First-principles data

| formula | symmetry | system | theory | remark | result | expt. |
|---|---|---|---|---|---|---|
| BaPdCl4 | Pbcn | Ga_Pd center, substituted fraction x = 1/4 | DFT (r2SCAN) | - | net spin magnetisation per cell 1 Bohr magnetons; largest local magnetic moment (spin contribution) 0.707 Bohr magnetons | - |
| (110) IrRhNi2Al4 surface | P4/mmm | 10.4 Å thick film | hybrid DFT (HSE06) | - | computed energy gap 0.00 eV | - |
| (101) Hf4MoGe3 surface | I4/mcm | 11.7 Å thick film | PET-OMAD-S (machine-learned potential) | - | surface energy σ 1.93 J m-2 | - |
| α-SnO | P4/nmm | Y substituting for Sn, 1 in 16 | DFT (r2SCAN) | - | density of electronic states g(E) within roughly 0.4 eV on either side of the Fermi level 0.109 states/eV per atom | - |
| (11-20) GaAl3BAs5 surface | R3m | 3.9 Å thick film | DFT (r2SCAN) | - | surface energy σ 0.54 J m-2 | - |
| TiS3 | P2_1/m | - | DD-r²SCANH | - | computed widest band gap in the vicinity of the Fermi level 1.095 eV; computed gap between the highest occupied and lowest unoccupied levels 1.095 eV | band gap 0.9 eV (77 K, photocurrent spectroscopy) |
| SrAuBiSe3 | P2_1/m | - | PET-MAD-S 1.6+D3(BJ) (machine-learned potential) | - | lowest zone-centre optic mode frequency (negative when imaginary) 24.38 cm-1 | - |
| SrAu2Ga2Sn | P-3m1 | - | PET-OMat-S (machine-learned potential) | - | E_form -0.45 eV/atom | - |
| L11 PtCu | R-3m | Li substituting for Pt, 1 in 16 | DFT (r2SCAN) | - | substitution energy E_sub -0.07 eV | - |
| ordered V2Mo0.5W0.5Ni | Cmmm | - | HSE12 | doubtful: the cells may be in different spin or electronic states, so their differences needn't come from the stated change | volume per atom 13.0 A^3/atom | - |
| (111) Rb2NbCl6 surface | Fm-3m | 5.7 Å thick film | DFT (r2SCAN) | - | computed energy gap 0.00 eV | - |
| Zr3AgZn2 | P4/mmm | neutral Zn vacancy, 24-atom cell | DFT (r2SCAN) | - | density of electronic states g(E) within roughly 0.4 eV on either side of the Fermi level 0.809 states/eV per atom | - |
| TiPt4Ni3Si8 | Pm | Ru_Pt center (site 2 of 4), substituted fraction x = 1/8 | DFT (r2SCAN) | - | substitution energy E_sub 0.28 eV | - |
| TaNb6In | Pm-3 | neutral Nb_Ta center, calculated in a cell of 32 atoms | hybrid DFT (HSE06) | - | density of electronic states g(E) within roughly 0.4 eV on either side of the Fermi level 0.766 states/eV per atom | - |
| (100) La5GaSe4 surface | I4/m | 4.8 Å thick film | hybrid DFT (HSE06) | - | computed energy gap 0.00 eV | - |
| Rb3RhCl5F | Cm | - | DFT (PBEsol) | doubtful: the cell and its end members may not have kept one structure | formation energy referenced to the P-3m1 phases of Rb3RhCl6 and Rb3RhF6 5.881 meV atom⁻¹ | - |